Calculated properties

Crystal & Space group & lab value & Theory & Remark & Heat of formation [eV/atom] \\
\hline
silicon(IV) sulfide & Fdd2, orthorhombic & SiS2 (Ibam): formation enthalpy = -250 kJ/mol, or -0.88 eV/atom (298 K, thermochemical tables) & rSCAN & doubtful: it includes the strain energy of another functional's geometry & -0.8 \\
ordered CdS$_{0.25}$Te$_{0.75}$ & P3m1, trigonal & - & r2SCAN+D3(BJ) & - & -0.6 \\